{"formula": "trigonal ordered Sc0.5Ga0.5N", "sg": "P3m1, trigonal", "xc": "HSEsol", "calculated band gap [eV]": 3.41}
{"formula": "LiNbS3", "sg": "R3c", "xc": "mBJ", "calculated smallest direct gap [eV]": 1.228}
{"formula": "rhombohedral ordered LiTa0.5Nb0.5O3", "sg": "R-3, rhombohedral", "case": "+1% biaxial strain in the (0001) plane", "xc": "PET-MAD-S 1.6 (machine-learned potential)", "energy relative to the unstrained cell [meV/atom]": 1.505, "mean in-plane stress, positive in tension [GPa]": 2.282}
{"formula": "trigonal intermetallic W3ReFe8", "sg": "P3m1, trigonal", "xc": "SevenNet-0 (machine-learned potential)", "lowest optical phonon at the zone centre (negative if imaginary) [cm⁻¹]": 33.92}
{"formula": "fcc potassium metal", "xc": "DFT (r2SCAN)", "remark": "doubtful: it includes the strain energy of another functional's geometry", "energy relative to the bcc structure [meV/atom]": -0.79}
{"formula": "orthorhombic intermetallic La2ScV", "sg": "Pmm2, orthorhombic", "case": "on the lattice of La2ScNb", "xc": "DFT-LDA", "mean distance to the nearest neighbour [Å]": 3.094, "mean distance from the V site to its 12 nearest neighbours [Å]": 3.244}
{"formula": "zinc-blende silver(I) chloride", "case": "+1% uniaxial strain along [110]", "xc": "RPBE", "calculated band gap [eV]": 1.58, "measured": "unstrained AgCl (Fm-3m): band gap 3.2 eV (298 K)"}
{"formula": "tetragonal ordered In0.5Ga0.5Bi", "sg": "P-4m2, tetragonal", "xc": "DFT (PBE)", "remark": "without LO-TO splitting", "top optical phonon [cm⁻¹]": 165}
{"formula": "Mo3C2P", "sg": "R32", "xc": "DFT (PBEsol)", "density of states within about 0.2 eV of the Fermi level [states/eV per atom]": 0.289}
{"formula": "monoclinic ordered Ge0.5Si0.5O2", "sg": "P2, monoclinic", "case": "-0.5% uniaxial strain along [001]", "xc": "rigid-ion Morse (force field)", "energy relative to the unstrained cell [meV/atom]": 0.057, "uniaxial stress, positive in tension [GPa]": -0.272}
{"formula": "tetragonal O2Sc2Te", "sg": "I4/mmm, tetragonal", "case": "-1% uniaxial strain along [001]", "xc": "DFT (PBE)", "mean transverse strain [%]": 0.149}
{"formula": "trigonal ordered In0.25Ga0.75Te0.25Se0.75", "sg": "P3m1, trigonal", "case": "+3% biaxial strain in the (0001) plane", "xc": "PBE+D3(BJ)", "lattice constant a [Å]": 4.023, "lattice constant c [Å]": 15.91, "density [g/cm³]": 5.125, "mean distance to the nearest neighbour [Å]": 2.569, "shortest distance from Se to its first shell of neighbours [Å]": 2.552, "longest distance from Se to its first shell of neighbours [Å]": 2.559}
{"formula": "trigonal C6Si5Sn", "sg": "P3m1, trigonal", "case": "-1.6% biaxial strain in the (0001) plane", "xc": "PET-OMat-S (machine-learned potential)", "volume [Å³ per atom]": 11.1}
{"formula": "monoclinic manganese nickel vanadium oxide Mn2NiVO6", "sg": "P21/m, monoclinic", "xc": "PBE+U", "largest spin moment on one atom [μB]": 4.520}
{"formula": "rhombohedral intermetallic Ag2Cu3NiSn2", "sg": "R3m, rhombohedral", "xc": "MACE-MPA-0 (machine-learned potential)", "lowest optical phonon at the zone centre (negative if imaginary) [cm⁻¹]": 32.76}
{"formula": "orthorhombic yttrium scandium indium nitride YScIn2N4", "sg": "Pmmm, orthorhombic", "case": "+1% uniaxial strain along [001]", "xc": "DFT (PBEsol)", "energy relative to the unstrained cell [meV/atom]": 1.076, "uniaxial stress, positive in tension [GPa]": 2.891}
{"formula": "trigonal lead cadmium iodide Pb2CdI6", "sg": "P3m1, trigonal", "xc": "DFT (r2SCAN)", "remark": "doubtful: it includes the strain energy of another functional's geometry", "energy of formation [eV per atom]": -0.90}
{"formula": "CaAl2TiO6", "sg": "P4/mmm", "xc": "MACE-MPA-0 (machine-learned potential)", "lowest optical phonon at the zone centre (negative if imaginary) [cm⁻¹]": -321.1}
{"formula": "monoclinic ordered CuGaS1.5Se0.5", "sg": "Pc, monoclinic", "xc": "PET-OMat-S+D3(BJ) (machine-learned potential)", "energy of formation [eV per atom]": -0.59}
{"formula": "monoclinic zirconium titanium molybdenum telluride Zr2TiMoTe8", "sg": "P2/m, monoclinic", "xc": "DFT-LDA", "density of states within about 0.4 eV of the Fermi level [states/eV per atom]": 0.593}
{"formula": "orthorhombic manganese mercury germanide MnHg2Ge2", "sg": "Fmmm, orthorhombic", "xc": "DFT (PBEsol)", "remark": "not the ground state", "net moment [μB per atom]": 0.15}
{"formula": "cubic intermetallic Ni3Pt", "sg": "Fm-3m, cubic", "xc": "MACE-MPA-0 (machine-learned potential)", "volume [Å³ per atom]": 12.3}
{"formula": "NbWAl6", "sg": "P4/mmm", "case": "at 4 GPa", "xc": "rev-vdW-DF2", "density of states within about 0.2 eV of the Fermi level [states/eV per atom]": 0.429}
{"formula": "orthorhombic ordered Hf0.5Ti0.5O2", "sg": "P21212, orthorhombic", "case": "+3% shear strain between [100] and [010]", "xc": "DFT (PBEsol)", "remark": "without LO-TO splitting", "top optical phonon [cm⁻¹]": 792}
{"formula": "hexagonal hafnium niobium molybdenum nitride Hf2NbMoN4", "sg": "P-6m2, hexagonal", "case": "+0.5% biaxial strain in the (0001) plane", "xc": "PET-OMAD-S (machine-learned potential)", "volume [Å³ per atom]": 10.8}
{"formula": "hexagonal barium rhenium nickel oxide Ba3Re2NiO9", "sg": "P63/mmc, hexagonal", "xc": "PBE+U", "volume [Å³ per atom]": 13.9}
{"formula": "orthorhombic intermetallic AgInBi", "sg": "Imm2, orthorhombic", "case": "+1% uniaxial strain along [010]", "xc": "DFT (r2SCAN)", "longest distance from Bi to its first shell of neighbours [Å]": 3.563, "mean transverse strain [%]": -0.393}
{"formula": "trigonal ordered Hg0.5Zn0.5S0.875Se0.125", "sg": "P3m1, trigonal", "xc": "r²SCAN+D4", "calculated smallest direct gap [eV]": 0.464}
{"formula": "orthorhombic hafnium iron silicide Hf3Fe2Si3", "sg": "Cmcm, orthorhombic", "xc": "DFT (PBE)", "largest spin moment on one atom [μB]": 0.000}
{"formula": "monoclinic ordered Ga0.5Al0.5P", "sg": "Cm, monoclinic", "xc": "DFT (r2SCAN)", "energy of formation [eV per atom]": -0.62}
{"formula": "cubic barium tin oxide", "case": "+2% biaxial strain in the (111) plane", "xc": "PET-OMAD-S (machine-learned potential)", "volume [Å³ per atom]": 14.4, "measured": "unstrained BaSnO3 (Pm-3m): volume 13.87 Å³/atom (diffraction)"}
{"formula": "monoclinic GeO6Si2", "sg": "C2, monoclinic", "case": "-2% uniaxial strain along [100]", "xc": "DFT (PBEsol)", "remark": "doubtful", "hole mass (harmonic mean over directions) [m_e]": 3.617}